Computed values

Within G0W0 with spin-orbit coupling, In4SnSe8 in I-4 is found to have a theoretical band-gap energy of 1.79 eV.

Ag2HgSnSe2S2 in C2 was studied in HSE06, where its formation enthalpy equals -0.33 eV per atom.

Within r²SCAN, γ-LiBO2 is found to have a bulk modulus B of 172 GPa.

Within HSE06+D3, Ag2HgSnTe2Se2 in C2 is found to have a theoretical band-gap energy of 0.52 eV.

La2TaNb(PO4)4(SO4)2 in P1 was studied in HSE06, where its net magnetization equals 0.00 μ_B/atom.

Within r2SCAN+U, SnV4O12 in C2 is found to have a net magnetization of 0.00 μ_B/atom.

KCu2VS4 in Ama2 was studied in r²SCAN, where its average volume per atom equals 22.1 Å3/atom.

InGa15Mo8O48 in Fmm2 was studied in r2SCANh, where its average volume per atom equals 10.3 Å3/atom.

Sc3Ni2Si3 in Cmcm was studied in r²SCAN, where its average volume per atom equals 15.6 Å3/atom. In experiments on it, the volume is 15.80 Å³/atom (diffraction).

Cs2MgBr4 in I4/mmm was studied in HSE06, where its theoretical lowest direct bandgap equals 5.13 eV.

CdPbSbAs in Cc was studied in r2SCAN+rVV10, where its bulk modulus B equals 45 GPa.

Pd5Se4 in I4/m was studied in r²SCAN, where its shear modulus G equals 15 GPa and its modulus of elasticity in tension equals 43 GPa.

Ti3Mn in Fm-3m was studied in r²SCAN, where its bulk modulus B equals 90 GPa.

CaPd2Cu3(11-20) in P6/mmm was studied in r²SCAN, where its γ_surf equals 1.42 J/m^2.

rutile HfO2 was studied in HSE06, where its theoretical lowest direct bandgap equals 5.65 eV, its D_calc equals 9.26 g/cm3 and its energy relative to competing phases equals 33 meV per atom. In experiments on HfO2 (phase not stated), the smallest direct gap is 5.9 eV and the density is 10.108 g/cm³ (X-ray diffraction).

Within PBEsol, TaV3C in Pnma is found to have a net magnetization of 0.00 μ_B/atom.

Mg2PdAg in P4/mmm was studied in r²SCAN, where its net magnetization equals 0.00 μ_B/atom.

CaIr2P2 in P3221 was studied in the study of doping limits (r2SCAN+rVV10, against HSE06's band edges), where its E_pin(p-type) − E_VBM equals -1.15 eV.

The (201) surface of CaRhBi in Pnma was studied in PBEsol, where its γ_surf equals 0.88 J/m^2.

La2MgCu2 in P4/mbm was studied in r²SCAN, where its formation enthalpy equals -0.18 eV per atom.

The (02-21) surface of Zr3Pd4 in R-3 was studied in r²SCAN, where its γ_surf equals 1.76 J/m^2.

Within r²SCAN, Ta3SiC2 in P63/mmc is found to have an average volume per atom of 12.8 Å3/atom.

Fe3Ni2 in P4/mmm was studied in r²SCAN, where its largest local moment equals 2.94 Bohr magnetons, its saturation magnetic polarisation Js equals 2.01 T, its absolute spin polarisation at the Fermi level equals 59 % and its energy gain of the FM state over the most stable alternative spin configuration equals 24 meV per magnetic atom. In experiments on Fe0.6Ni0.4 (alloy, Fm-3m), the ordered moment is 2.44 μB (polycrystal, for Fe, 298 K, disordered, neutron scattering). In experiments on Fe0.6Ni0.4 (alloy, L1_0, P4/mmm), the saturation magnetisation is 1.847 T (film).

Cu3PSe3S in Cm was studied in an optimally tuned hybrid (PBE-based), where its tuned short-range exact-exchange admixture equals 25.2 % and its mean-square spread of the Wannier orbital chosen for optimal tuning equals 3.14 Å².

Sc2Ti2O7 in Fd-3m was studied in r2SCAN+D4, where its shear modulus G equals 109 GPa and its modulus of elasticity in tension equals 280 GPa.

CaTeO4 in Pbcn was studied in HSE06, where its theoretical band-gap energy equals 4.41 eV.

Within RPBE, Ca2Ni12Si7 in P-6 is found to have a ΔE_N (RPBE) of -0.46 eV.

La4C in Pm-3m (no spin) was studied in r²SCAN, where its D_calc equals 6.12 g/cm3, its cohesive energy Ec equals 4.62 eV per atom and its DOS at the Fermi level equals 1.64 per eV per atom.

Pd4GaGe(2 1 0) in Pnma was studied in r²SCAN, where its γ_surf equals 1.33 J/m^2.

Tm2GaGe in P21/m was studied in r²SCAN (remark: 4f moments left out), where its net magnetization equals 0.00 μ_B/atom.

Within LDA, PbInO2 in R-3m is found to have a bulk modulus B of 122 GPa.

HfZr2C2 in C2/m was studied in r²SCAN, where its net magnetization equals 0.00 μ_B/atom.